First-principles data

According to PBE+D3(BJ), CuInO (space group C2/c) has an electronic density of states near the Fermi level (within about 0.4 eV) of 0.176 states/eV per atom.
At the rVV10 level, AlHf2Be2Sb (space group P-6m2) ((0001) biaxial strain, ε_∥ = +1.6%, ε_⊥ = 0) shows an electronic density of states near the Fermi level (within about 0.2 eV) of 0.179 states/eV per atom.
According to HSEsol, CaTiO3 (space group R3m) has a calculated direct gap E_g,dir of 4.500 eV. When CaTiO3 (orthorhombic perovskite, Pnma) is measured, the smallest direct gap is 3.5 eV (Gamma-Gamma, approximate).
At the DFT (PBE) level, TaLi2SbO6 (space group P4/m) shows a ΔE_f of -2.09 eV/atom.
According to r2SCAN+rVV10, PtHfSe4 (space group C2/m) ((100)-plane biaxial strain: -2%) has a lattice parameter a of 13.53 Å, a lattice constant b of 3.653 Å, a unit-cell parameter c of 6.085 Å, a crystallographic density D_x of 8.184 g cm⁻³, a mean nearest-neighbour (NN) spacing of 2.559 Å and a minimum first-shell coordination distance d_min of Se of 2.534 Å.
At the r2SCAN meta-GGA level, PtOS (space group P4/nmm) shows an electronic density of states near the Fermi level (within about 0.2 eV) of 0.539 states/eV per atom.
According to DFT (PBEsol), zinc-blende AlSb has an ε_s of 13.2. Experiment gives AlSb (F-43m) a static permittivity of 12.04.
According to SCAN, GeSi5 (space group C2/m) ([001] axis strained uniaxially by -1.5%) has an energy relative to the unstrained structure of 3.204 meV atom⁻¹ and a stress along the uniaxial loading direction (positive for tension) of -3.329 GPa.